Simulation summary

With PET-OMat-S (machine-learned potential), we obtain for YCuNiP2 (I-4m2) a formation energy of -0.83 eV/atom.
With r2SCAN+SOC, we obtain for trigonal NbHfN<sub>2</sub> (No. 164) (2:2 superlattice) (remark: doubtful: it includes the strain energy of another functional's geometry) a formation energy of -1.63 eV/atom.
Calculations on orthorhombic Ti<sub>2</sub>ZrTaN<sub>4</sub> (No. 25) with SCAN (remark: doubtful: it includes the strain energy of another functional's geometry) yield a formation energy of -1.66 eV/atom.
Calculations on hexagonal PdMg<sub>5</sub> (No. 189) with PBEsol yield a formation energy of -0.22 eV/atom.
With HSE06, we obtain for BaTa2O6 (P4/mmm) (remark: doubtful: it includes the strain energy of another functional's geometry) a formation energy of -3.06 eV/atom.
Calculations on orthorhombic Sn<sub>2</sub>CuAuPt<sub>4</sub> (No. 38) with r2SCAN+rVV10 yield a formation energy of -0.26 eV/atom.
With PBEsol, we obtain for orthorhombic Al<sub>2</sub>PAs (No. 26) a formation energy of -0.50 eV/atom.
Calculations on tetragonal Ni<sub>2</sub>PdCuGe<sub>2</sub> (No. 99) with r2SCAN+rVV10 yield a formation energy of -0.23 eV/atom.
With MACE-MPA-0 (machine-learned potential), we obtain for orthorhombic P<sub>2</sub>SSe<sub>2</sub> (No. 71) a formation energy of 0.15 eV/atom.
Measurements on Cu2GeSe3 (Cc) find a formation enthalpy of -170 kJ/mol, or -0.3 eV per atom (at 298 K, by electromotive force measurements). Calculations on Cu2GeSe3 (P31m) with PBEsol yield a formation energy of -0.16 eV/atom.
Calculations on Ba2P (Fm-3m) with HSE06 yield a formation energy of -0.93 eV/atom.
Calculations on orthorhombic VTiZrN<sub>3</sub> (No. 44) with AM05 (remark: doubtful: it includes the strain energy of another functional's geometry) yield a formation energy of -1.76 eV/atom.